DFT results

According to PBEsol, trigonal Cu8Ag4Ni3Co in P3m1, #156 has a density of states within about 0.4 eV of the Fermi level of 0.700 states/eV per atom, a spin polarisation near the Fermi level of -39.07 %, a largest spin moment on one atom of 1.689 μB and an energy of mixing from CoAgCu2 and NiAgCu2 in the P3m1 structure of 7.064 meV/atom.

At the r²SCAN level, trigonal CSi3(11-20) surface in P3m1, #156 (5.1 Å film) shows a surface energy of 1.1 J/m².

According to MACE-MPA-0 (machine-learned potential), V(Sn)^× (site 1 of 3) in orthorhombic ordered Sn0.75Ge0.25O2 in Pmmm, #47 (24-atom cell, from the pure elements) has a defect formation energy of 11.5 eV.

At the PBEsol level, B2 AlRu(110) surface in Pm-3m, #221 (10.5 Å film) shows a mean distance to the nearest neighbour of 2.564 Å, a distance between the film's outermost nuclei of 8.380 Å and a shortest distance between two atoms of 2.556 Å.

At the PW91 level, tetragonal ZnP2(001) surface (4.6 Å film) shows a calculated smallest direct gap of 1.880 eV. Measurements on bulk ZnP2 (P41212) find a smallest direct gap of 2.46 eV (optical spectra).

At the PET-MAD-S 1.6 (machine-learned potential) level, tetragonal NbTaTiC3 in I4mm, #107 shows a lowest optical phonon at the zone centre (negative if imaginary) of 121.9 cm⁻¹.

At the PBEsol level, V(Sn)^× (site 2 of 2) in trigonal Sn2SiGe3 in P3m1, #156 (24-atom cell) shows a mean outward shift of the defect site's first shell of neighbours of -0.406 Å and a largest shift of a host atom of 0.592 Å.

According to HSE06, Ge(Al) (site 1 of 4) in trigonal ordered AlTe0.25Se0.25S0.5 in P3m1, #156 (1 in 16) (remark: doubtful) has a calculated widest gap near the Fermi level of 0.320 eV, a net spin moment of the cell of 0.500 μB and a largest spin moment on one atom of 0.011 μB.